DFT results

Cu₃SbTe₄ (P4̄3m, cubic) was studied in r²SCAN+D4, where its E_f equals -0.06 eV/atom. Ta₂CdO₆ (Imm2, orthorhombic) was studied in HSE06, where its E_f equals -2.54 eV/atom. CdAuNiSr (R3m, rhombohedral) was studied in HSE06, where its E_f equals -0.27 eV/atom. Within MS-PBEl, ZnPtV₆ (Pm3̄, cubic) is found to have an E_f of -0.28 eV/atom. Within HSE06, RuGa2 (Fddd) (remark: doubtful: it includes the strain energy of another functional's geometry) is found to have an E_f of -0.56 eV/atom. In the lab, it shows a formation enthalpy of -123 kJ/mol (give or take 0.017, by direct synthesis calorimetry). SrCO₃ (R3m, rhombohedral) was studied in optB88-vdW (remark: doubtful: it includes the strain energy of another functional's geometry), where its E_f equals -2.58 eV/atom. As measured, SrCO3 (Pnma) has a formation enthalpy of -1220.1 kJ/mol, or -2.5291 eV/atom (298 K). Bi₃Al₃KCs₂H₃ (R3, rhombohedral) was studied in r2SCAN, where its E_f equals -0.37 eV/atom. Co₃AlGe₂ (P6/mmm, hexagonal) was studied in MACE-MPA-0 (machine-learned potential), where its E_f equals -0.28 eV/atom. InCuSiSe₄ (I4̄, tetragonal) was studied in AM05, where its E_f equals -0.40 eV/atom. Within r2SCAN, AlGaInP₃ (C222₁, orthorhombic) is found to have an E_f of -0.54 eV/atom. Within GAM, ordered Hf₀.₅Ti₀.₅S₂ (Pmn2₁, orthorhombic) (remark: doubtful: it includes the strain energy of another functional's geometry) is found to have an E_f of -0.89 eV/atom. Within r2SCAN, Na3SrCa2AsSb2 (Amm2) is found to have an E_f of -1.00 eV/atom.